C8H11Cl2NPtSe (P-1): calculated and measured properties

Volume
- calculated, r2SCAN+rVV10: 11.13 Å³/atom
- lab: 11.64 Å³/atom (293 K, diffraction)